monoclinic In4Ga2NAs5 in C2 by PBE+D3(BJ) -> V/N 24.2 Å³/atom
TiTaVSi6 in P2, -2% biaxial strain in the (001) plane by DFT (PBE) -> N(E) within ~0.2 eV of EF 0.282 states/eV per atom, strain-induced change in total energy 15.49 meV per atom, average of the two in-plane principal stresses (tension taken as positive) -9.293 GPa
Al2NP in R3m by DFT (LDA) -> second-order elastic constant C44 53.89 GPa
orthorhombic BaAg2SnS4 in I222, biaxially strained by -0.5% in the (001) plane by DFT (r2SCAN) -> a-axis length 6.814 Å, lattice parameter b 7.197 Å, unit-cell parameter c 8.236 Å, ρ 4.934 g/cc, mean distance to the closest neighbouring atom 2.530 Å, shortest S–neighbor distance in the first coordination shell 2.403 Å; vs experiment: BaAg2SnS4 (I222): a = 6.885, b = 7.122, c = 8.136 Å (single crystal, single-crystal X-ray diffraction, on the paper's own axes); unstrained BaAg2SnS4 (orthorhombic, I222): density = 5.022 g/cm³ (X-ray density)
wurtzite InP by SCAN -> elastic Debye temperature θD 306.6 K; vs experiment: InP (zincblende, F-43m): Debye temperature = 321 K (300 K)
Mo3InTe3 in P63/m by DFT (r2SCAN) -> V/N 26.2 Å³/atom
Ga2NAs in P3m1 by rSCAN -> calculated electronic band gap 0.00 eV
hexagonal V2WMoSe8 in P-6m2, lattice fixed to that of V2WMoS8 by rev-vdW-DF2 -> N(E) within ~0.4 eV of EF 0.400 states/eV per atom, spin polarisation in the vicinity of the Fermi level -6.49 %, maximum site-projected spin moment 0.387 Bohr magnetons